Simulation summary

| crystal | symmetry | case | method | remark | result | observed |
|---|---|---|---|---|---|---|
| Sr2RuNbO6 | C2/m | - | RPBE | - | computed band gap 0.00 eV | - |
| Ti2PSn | P63/mmc | - | PET-OMat-S (machine-learned potential) | - | volume 18.1 Å³/atom | - |
| InScYN3 | P3m1 | biaxially strained by +1.6% in the (10-10) plane | PET-OMat-S (machine-learned potential) | - | energy relative to the unstrained cell 6.483 meV/atom; mean in-plane stress, positive in tension 4.839 GPa | - |
| ordered Hf0.5Zr0.5S2 | P1 | - | HSE06 | doubtful: it includes the strain energy of another functional's geometry | energy relative to the C2/m order with 33% unlike pairs 0.055 meV/atom | - |
| cubic boron monoarsenide | F-43m | under +1.12% shear between [001] and [110] | PBEsol | - | energy relative to the unstrained cell 0.795 meV/atom; shear stress 1.665 GPa | - |
| Ti2CaBaO6 | Fm-3m | +1.5% (111) biaxial strain, out-of-plane dimension fixed | vdW-DF-cx | doubtful: the result may have an error that comes from the set-up or the analysis | mean electron effective mass 0.59 m_e | - |
| ZrAg | P4/mmm | - | PBEsol | - | formation energy -0.07 eV/atom | - |
| Zn2AuCuGe2 | R3m | uniaxial strain ε = -1% along [0001] | PET-OMat-S (machine-learned potential) | - | volume 17.8 Å³/atom | - |
| Mg5S4Se | Cm | - | PBEsol | - | density 2.352 g/cm³; mean distance to the nearest neighbour 2.457 Å; lattice constant a 13.38 Å; lattice constant b 4.035 Å; lattice constant c 9.884 Å; β of the conventional cell 119.6 ° | - |
| ordered InP0.5As0.5 | P3m1 | - | GFN1-xTB (tight binding) | - | elastic constant C44 14.91 GPa; Poisson's ratio (Hill average) 0.359; Vickers hardness (empirical estimate) 2.840 GPa; longitudinal speed of sound in a polycrystal 4.093 km/s; transverse speed of sound in a polycrystal 1.918 km/s; elastic Debye temperature 213.6 K | - |
| B4N3P | P-6m2 | - | r2SCAN+D3(BJ) | doubtful: the gap is so narrow that the bands may be inverted | mean electron effective mass 0.04 m_e | - |
| AlGaSc2O6 | R3 | - | PBE | - | elastic constant C33 246.0 GPa; elastic constant C44 76.87 GPa | - |
| rock-salt chromium mononitride | Fm-3m | - | PBE | not the ground state; doubtful | volume 9.1 Å³/atom | volume 8.92 Å³/atom (diffraction) |
| BaNiS2 | P4/nmm | +2% uniaxial strain along [110] | vdW-DF2 | - | energy relative to the unstrained cell 3.493 meV/atom; uniaxial stress, positive in tension 2.264 GPa | - |
| filled skutterudite Fe4LaP12 | - | - | LDA | - | formation energy -0.82 eV/atom | - |
| In3AlPAs3 | Pm | - | AM05 | - | computed band gap 0.17 eV | - |